Simulation summary

1. Nb2Cu (space group Fmmm): HSE06 volume 16.0 Å3/atom
2. Hf2RuN3 (space group Immm): PET-OMAD-S (machine-learned potential) modulus of rigidity (Hill average) 88.97 GPa, Hill Young's modulus EH 238.9 GPa, VRH Poisson's ratio 0.342, polycrystalline longitudinal elastic wave velocity vl 5.389 km/s, S-wave velocity of the polycrystalline material 2.639 km/s, elastic-constant Debye temperature TD 398.8 K
3. pyrite-type PtSb₂, -1.5% biaxial strain parallel to (001): rev-vdW-DF2 volume 22.6 Å3/atom; vs expt.: unstrained PtSb2 (Pa-3): volume = 22.28 Å³/atom (diffraction)
4. TaTiSn₂C₄ (space group No. 156): optB86b-vdW density of states N(E) averaged over approximately EF ± 0.2 eV 0.221 states/eV per atom
5. ZrAgSn (space group No. 107): PBEsol c-axis resistivity–mean free path product 24.36 10⁻¹⁶ Ω m²
6. Ag₂Sc₂S₃Se (space group No. 5): PET-OMAD-S (machine-learned potential) volume 24.0 Å3/atom
7. Ga₂Se₂S (space group No. 8): rVV10 volume 23.3 Å3/atom
8. In₂Ga₂P₃As (space group No. 42): HSE06 a-axis lattice constant 8.075 Å, unit cell dimension b 8.100 Å, lattice constant c 11.53 Å, mass per unit volume 4.727 g/cm³, mean nearest-neighbor separation 2.440 Å, average bond length from In to its 4 closest atoms 2.553 Å
9. BiSbTe3 (space group Pmn21): SevenNet-0+D3(BJ) (machine-learned potential) (remark: without LO-TO splitting) highest optical phonon frequency at Γ 143 cm-1; vs expt.: BiSbTe3 (alloy, R-3m): highest zone-centre phonon = 155.5 cm⁻¹ (Raman)
10. ordered Cd₀.₂₅Zn₀.₇₅O (space group No. 38): SevenNet-0 (machine-learned potential) (remark: without LO-TO splitting) highest optical phonon frequency at Γ 546 cm-1
11. Al₂InB₂As₅ (space group No. 8): r2SCAN+rVV10 computed E_gap 0.58 eV
12. Ba₄SrN₂S₂ (space group No. 12): PBEsol bulk modulus B 39 GPa
13. NbVO₅ (space group No. 31): HSE06+D3(BJ) effective mass of electrons 1.43 mₑ
14. Fe₃InAl₂ (space group No. 123): r2SCAN (remark: doubtful) volume 13.7 Å3/atom
15. CuPSe (space group No. 62): r2SCAN density of states N(E) averaged over approximately EF ± 0.4 eV 0.188 states/eV per atom
16. KAuSe2 (space group P4/mbm), -1% biaxial strain in the (100) plane: BEEF-vdW (remark: without LO-TO splitting) highest optical phonon frequency at Γ 210 cm-1; vs expt.: unstrained KAuSe2 (P4/mbm): highest zone-centre phonon = 231 cm⁻¹ (far-infrared absorption)
17. Be2PN3 (space group Cmc21): HSE06 computed E_gap 6.42 eV
18. Ni2AgIn3 (space group Cmmm): r2SCAN mass per unit volume 8.420 g/cm³, mean nearest-neighbor separation 2.656 Å, a-axis lattice constant 5.606 Å, unit cell dimension b 9.106 Å, lattice constant c 4.402 Å, mean distance between the silver site and the 10 closest atoms 2.775 Å
19. NbCu (space group No. 123): HSE06 bulk modulus B 166 GPa
20. Ge₂Sn₄SiC (space group No. 38), [100] axis strained uniaxially by +0.8%: r2SCAN+D3(BJ)-ATM computed E_gap 0.00 eV
21. VNbCSn (space group No. 187): PET-MAD-S 1.6 (machine-learned potential) C44 88.51 GPa, VRH Poisson's ratio 0.260, polycrystalline longitudinal elastic wave velocity vl 5.573 km/s, S-wave velocity of the polycrystalline material 3.175 km/s, elastic-constant Debye temperature TD 429.4 K
22. Rh3As2 (space group P-4m2): r2SCAN volume 15.4 Å3/atom
23. YLu₃Zr₂P₆ (space group No. 38): PET-OMat-S (machine-learned potential) formation energy -1.52 eV/atom
24. fcc Pb: PET-OMAD-S (machine-learned potential) modulus of rigidity (Hill average) 8.08 GPa, Hill Young's modulus EH 22.66 GPa, C11 44.45 GPa, C12 36.13 GPa, C44 12.57 GPa, VRH Poisson's ratio 0.403; vs expt.: shear modulus = 5.59 GPa (cast), Young's modulus = 16 GPa (fcc, 298 K), C11 = 48.3 GPa (single crystal, 293 K, adiabatic, vibrating rod resonance), C12 = 39 GPa (single crystal, 300 K), C44 = 14.4 GPa (single crystal, 293 K, ultrasonic), Poisson's ratio = 0.44 (polycrystal, 295 K)
25. PtS (space group P42/mmc), -4.5% biaxial strain in the (100) plane: r2SCAN (remark: without LO-TO splitting) highest optical phonon frequency at Γ 530 cm-1
26. Ti5Ga (space group Cmmm), +3% uniaxial strain along [001]: r2SCAN a-axis lattice constant 3.994 Å, unit cell dimension b 12.14 Å, lattice constant c 4.126 Å, mass per unit volume 5.129 g/cm³, mean nearest-neighbor separation 2.832 Å, smallest first-neighbour distance of titanium 2.821 Å
27. D022 TaPd3 (space group I4/mmm), +3.6% uniaxial strain along [100]: HSE06 density of states N(E) averaged over approximately EF ± 0.2 eV 0.281 states/eV per atom, average vF 6.714 10⁵ m/s, total energy per atom referenced to zero strain 9.862 meV per atom, axial stress under uniaxial loading (tensile positive) 5.804 GPa
28. PbReF₆ (space group No. 148): MACE-MPA-0 (machine-learned potential) modulus of rigidity (Hill average) 9.17 GPa, Hill Young's modulus EH 23.64 GPa, C11 31.75 GPa, C12 8.04 GPa, C13 15.36 GPa, C33 26.94 GPa
29. TaNi₅ (space group No. 189): PBEsol density of states N(E) averaged over approximately EF ± 0.2 eV 0.781 states/eV per atom
30. MgCd₂F₆ (space group No. 162): PET-MAD-S 1.6+D3(BJ) (machine-learned potential) (remark: without LO-TO splitting) highest optical phonon frequency at Γ 473 cm-1
31. WRh₂Al (space group No. 123): TM density of states N(E) averaged over approximately EF ± 0.2 eV 0.301 states/eV per atom, average vF 6.167 10⁵ m/s
32. Ti3Ni (space group P4/mmm): LDA density of states N(E) averaged over approximately EF ± 0.2 eV 1.124 states/eV per atom, average vF 2.408 10⁵ m/s